First-principles data

orthorhombic iodine (Cmce, orthorhombic) / DFT-HSE06 / theoretical smallest direct gap: 1.97 eV; vs measured: band gap = 1.3 eV
Fe3Mn4Mo(011) slab (Fmmm, orthorhombic) / DFT-r2SCAN / specific surface energy: 2.1 J/m²
AlPtIrMn2Si(100) slab (P21/m, monoclinic) / DFT-r2SCAN / specific surface energy: 1.4 J/m²
NiTiMoO6 (P-421m) / r2SCAN+U / theoretical bandgap energy: 2.0 eV
ZnMn3Ba2Ge4 (P4/nmm, tetragonal) / DFT-r2SCAN / total magnetic moment per atom: 0.0 μ_B/atom
Fr2Te (P63/mmc, hexagonal) / r2SCAN+rVV10 / cell volume per atom: 50 Å3/atom
Cu9GeV3Se12 (Cmm2, orthorhombic) / DFT-r2SCAN / total magnetic moment per atom: 0.0 μ_B/atom
CrZn2CdN4 (I-4, tetragonal) / DFT-r2SCAN / formation energy: -0.1 eV/atom
Sr2NiFeN2 (P42/mnm) / DFT-r2SCAN / largest atom-resolved magnetic moment: 2.08 μ_B / saturation magnetization: 0.00 T / Fermi-level spin polarization magnitude: 0.00 % / min(E_non-FM) − E_FM: -7.4 meV per magnetic atom
BeZnMgO3 (C2/c, monoclinic) / DFT-r2SCAN / total magnetic moment per atom: 0.0 μ_B/atom
SiO2 (P6222) / G0W0 with the Bethe-Salpeter equation (from r2SCAN) (remark: estimated for the indirect exciton, with the direct one at 8.55 eV) / theoretical optical band gap (G0W0-BSE): 8.35 eV; vs measured: SiO2 (quartz, P3121): band gap = 9.0 eV (approximate)
AcSbS3 (C2/c) / r2SCAN+rVV10 / cell volume per atom: 27 Å3/atom
Nb3U (P21/m, monoclinic), NM calculation / DFT-r2SCAN / crystallographic density D_x: 11.63 g/cc / cohesive energy per atom: 6.18 eV/atom / DOS at E_F: 1.383 per eV per atom
RhFeSb(210) slab (F-43m, cubic) / DFT-r2SCAN / specific surface energy: 1.3 J/m²
Li4NbV2Mo5N12 (P321), double counting: following, bands: r2scan, kelvin: 600 / r2SCAN+DMFT at 600 K, paramagnetic / DMFT gap in the paramagnetic phase: 0.0 eV / maximum persistent local moment μ_loc (one Cartesian component, paramagnetic DMFT): 0.60 μ_B / largest single-axis instantaneous local moment from dynamical mean-field theory: 1.65 μ_B
VGaFe3O8 (Cm, monoclinic) / r2SCAN+U / crystallographic density D_x: 4.66 g/cc / formation energy ΔE_cp relative to the most competing phases: 28 meV atom⁻¹